## Al3Ru2Re3V2 (space group P4mm, No. 99), spin polarization neglected
r²SCAN results
bulk modulus: 245 GPa

## vacancy-ordered double perovskite cesium hexachlorotellurate(IV)
HSEsol results
calculated band gap: 3.4 eV
measured: optical gap = 3.15 eV (powder, 300 K, UV-vis absorption)

## WCa2C2 (space group Pnma, No. 62)
r²SCAN results
net moment: 0.0 μB/atom

## Bi2Sn4In3Au3 (space group P3m1, No. 156)
r²SCAN results
density: 9.49 g/cm³
cohesive energy: 3.02 eV/atom
states at Fermi level: 0.38 per eV per atom

## AuCuS (space group I4/mmm, No. 139), spin polarization neglected
HSE results
calculated least direct gap: 0.58 eV
density: 7.59 g/cm³

## LuPtAl (space group P-62m)
GGA-PBE results
volume: 19 Å³/atom

## (C4N2Cl4)(Cl2) (space group P2/m)
r2SCAN+D4 results
volume: 26 Å³/atom

## PbBaSi2O6 (space group Cmcm, No. 63)
r²SCAN results
density: 5.26 g/cm³
energy above competing phases: -18 meV/atom
cohesive energy: 5.95 eV/atom

## TaV3B4 (space group Pmm2)
GGA-PBE results
density: 8.06 g/cm³
energy above competing phases: 29 meV/atom
cohesive energy: 6.98 eV/atom
states at Fermi level: 0.31 per eV per atom

## SrTlI3 (space group R3c, No. 161)
HSEsol results
net moment: 0.0 μB/atom

## MnSiO3 (space group C2221)
r2SCAN+U results
largest atomic moment: 4.06 μB
magnetisation: 0.00 T
lead of parallel spins over the best other order: -41 meV per magnetic atom

## YKrCl3 (space group Pm-3m, No. 221)
r2SCAN+rVV10 results
density: 3.16 g/cm³
energy above competing phases: 58 meV/atom
cohesive energy: 3.78 eV/atom

## MgCaBaTe2Se (space group Cmcm, No. 63)
r²SCAN results
energy of formation: -1.8 eV/atom

## VNa3Cl6 (space group P21/c, No. 14)
r2SCAN+U results
remark: the magnetic order is undecided
net moment: 0.2 μB/atom

## Cs3Co2O5 (space group Cm)
r2SCAN+U results
volume: 20 Å³/atom

## Ac2BaP2 (space group P4/nmm, No. 129)
r²SCAN results
volume: 39 Å³/atom